First-principles data

Crystal & Space group & System & Functional & Volume [Å³ per atom] & experimental value \\
\hline
trigonal AsInO₄ & #152 & - & DFT (PBEsol) & 15 & - \\
tetragonal B₂ErFe₂ & #139 & NM calculation & DFT (r2SCAN) & 12 & B2ErFe2 (I4/mmm): volume 11.60 Å³/atom (diffraction) \\
tetragonal LaPtSi & #109 & - & DFT (r2SCAN) & 22 & - \\
orthorhombic K₂O₂Pd & #71 & - & DFT (r2SCAN) & 16 & - \\